DFT results

formula, symmetry, functional, volume [Å³/atom], experimental value
monoclinic Cl6 Fe1 Li1 Tl2, "P21/c, monoclinic", r²SCAN+U+rVV10, 23.4, -
tetragonal P1 Re1 Tc1 V1, "I-4, tetragonal", r²SCAN, 13.3, -
tetragonal Sc1 Zr2, "I4/mmm, tetragonal", PBE, 23.5, -
orthorhombic K2 Pd1 Se2, "Immm, orthorhombic", PBE, 28.1, -
triclinic Co2 La8 Si5, "P1, triclinic", r²SCAN, 26.9, -
CrTe2, Pnnm, r²SCAN, 25.5, -
monoclinic Co1 O4 V1, "C2/m, monoclinic", r²SCAN+U+rVV10, 10.5, -
cubic Cu3 F6 O6 Sb4, "I23, cubic", PBE, 14.8, -
LaEuO2Se, Cmcm, r²SCAN, 19.9, -
triclinic Ni1 O6 Rb3, "P-1, triclinic", r²SCAN+U, 19.8, -
orthorhombic Cs1 Cu1 Se3 Zr1, "Cmcm, orthorhombic", r²SCAN, 27.1, "volume = 26.32 Å³/atom (153 K, diffraction)"
tetragonal Bi1 Sc1 Zr1, "I4/mmm, tetragonal", r²SCAN, 24.3, -
trigonal B3 H3 Ti2 V1, "P-3m1, trigonal", PBE, 7.6, -
triclinic Al2 Br8 Hg3, "P-1, triclinic", r²SCAN+D4, 34.0, -
hexagonal Lu5 Pt3, "P63/mcm, hexagonal", r²SCAN, 22.1, -
alpha-Hg3S2Cl2, I213, r²SCAN+rVV10, 25.5, volume = 25.52 Å³/atom (diffraction)